Simulation summary

r2SCAN+D4 predicts that BiBr3GeS (No. 156) has a holes' least distance to the next band, among the states near their edge of 0.08 eV, a hole mass in the lightest direction of 2.22 mₑ, a hole mass in the heaviest direction of 2.32 mₑ, a holes' distance to the next band at their edge of 0.66 eV and a mean hole mass within the layers of 2.32 mₑ.
r2SCAN+D4 predicts that γ-GaSe has a holes' least distance to the next band, among the states near their edge of 1.20 eV, a hole mass in the lightest direction of 0.16 mₑ, a hole mass in the heaviest direction of 1.67 mₑ, a holes' distance to the next band at their edge of 1.29 eV, a distance from the electrons' edge to the other spin's of 0.00 eV and a distance from the holes' edge to the other spin's of 0.00 eV. In the lab, GaSe (phase not stated) shows a hole mass of 0.5 m_e (density-of-states, approximate value, p-type, Hall constant).
r2SCAN+D4 predicts that NbS2Br2 (C2/m) has a holes' least distance to the next band, among the states near their edge of 0.71 eV, a hole mass in the lightest direction of 1.50 mₑ, a hole mass in the heaviest direction of 10.4 mₑ, a holes' distance to the next band at their edge of 1.07 eV, a distance from the electrons' edge to the other spin's of 0.00 eV and a distance from the holes' edge to the other spin's of 0.00 eV.
r2SCAN+D4 predicts that ordered SiI0.5Br0.5 (No. 156) has a holes' least distance to the next band, among the states near their edge of 0.00 eV, a hole mass in the lightest direction of 0.81 mₑ, a hole mass in the heaviest direction of 2.75 mₑ, a holes' distance to the next band at their edge of 0.00 eV, a mean hole mass within the layers of 0.81 mₑ and a distance from the electrons' edge to the other spin's of 0.00 eV.
r2SCAN+D4 predicts that 2H-MoSe2 has a holes' least distance to the next band, among the states near their edge of 0.29 eV, a hole mass in the lightest direction of 0.78 mₑ, a hole mass in the heaviest direction of 1.21 mₑ, a holes' distance to the next band at their edge of 0.96 eV and a mean mass of the heavier carrier of 0.89 mₑ. Experimentally, MoSe2 (P63/mmc) has a hole mass of 0.6 m_e (monolayer, 80 K, micro-ARPES).
r2SCAN+D4 gives AsGaGe3 (No. 166) a holes' least distance to the next band, among the states near their edge of 0.00 eV, a hole mass in the lightest direction of 0.26 mₑ, a hole mass in the heaviest direction of 0.44 mₑ, a holes' distance to the next band at their edge of 0.00 eV, a mean mass of the heavier carrier of 0.30 mₑ and a contrast between the electrons' and the holes' directions of 6.0.
r2SCAN+D4 predicts that Ga3GeS3 (No. 166) has a holes' least distance to the next band, among the states near their edge of 0.00 eV, a hole mass in the lightest direction of 0.25 mₑ, a holes' distance to the next band at their edge of 0.00 eV and a mean hole mass within the layers of 0.25 mₑ.
r2SCAN+D4 gives Br2Zn (No. 166) a holes' least distance to the next band, among the states near their edge of 0.00 eV, a hole mass in the lightest direction of 1.10 mₑ, a hole mass in the heaviest direction of 3.42 mₑ, a holes' distance to the next band at their edge of 0.53 eV and a mean electron mass within the layers of 0.46 mₑ.
r2SCAN+D4 gives Hg2O4S (No. 51) a holes' least distance to the next band, among the states near their edge of 0.71 eV, a hole mass in the lightest direction of 0.28 mₑ, a hole mass in the heaviest direction of 1.18 mₑ, a holes' distance to the next band at their edge of 0.84 eV and a mean hole mass within the layers of 0.41 mₑ.
r2SCAN+D4 gives Cu4I2S (No. 4) a holes' least distance to the next band, among the states near their edge of 0.00 eV, a hole mass in the lightest direction of 0.97 mₑ, a hole mass in the heaviest direction of 4.79 mₑ, a holes' distance to the next band at their edge of 0.09 eV and a mean electron mass within the layers of 0.34 mₑ.
r2SCAN+D4 predicts that BrGaTe (No. 58) has a holes' least distance to the next band, among the states near their edge of 0.00 eV, a hole mass in the lightest direction of 0.40 mₑ, a hole mass in the heaviest direction of 4.09 mₑ, a holes' distance to the next band at their edge of 0.11 eV, a ratio of the heaviest to the lightest hole mass within the layers of 2.6 and a hole mass in the lightest direction within the layers of 0.40 mₑ.
r2SCAN+D4 gives rhombohedral BiI3 (R-3) a holes' least distance to the next band, among the states near their edge of 0.01 eV, a hole mass in the lightest direction of 2.13 mₑ, a hole mass in the heaviest direction of 2.78 mₑ, a holes' distance to the next band at their edge of 0.20 eV and a mean hole mass within the layers of 2.13 mₑ.
r2SCAN+D4 predicts that β-BiI has a holes' least distance to the next band, among the states near their edge of 0.29 eV, a hole mass in the lightest direction of 0.54 mₑ, a hole mass in the heaviest direction of 13.8 mₑ, a holes' distance to the next band at their edge of 0.51 eV and a greatest mass of either carrier in any direction of 13.8 mₑ.
r2SCAN+D4 gives GaITe (No. 58) a holes' least distance to the next band, among the states near their edge of 0.00 eV, a hole mass in the lightest direction of 0.36 mₑ, a holes' distance to the next band at their edge of 0.00 eV and a mean electron mass within the layers of 0.32 mₑ.
r2SCAN+U predicts that inverse trirutile Cr2O6Te has a holes' least distance to the next band, among the states near their edge of 0.00 eV, a hole mass in the lightest direction of 3.79 mₑ, a hole mass in the heaviest direction of 20.65 mₑ, a holes' distance to the next band at their edge of 0.09 eV, a distance from the electrons' edge to the other spin's of 0.00 eV and a distance from the holes' edge to the other spin's of 0.00 eV.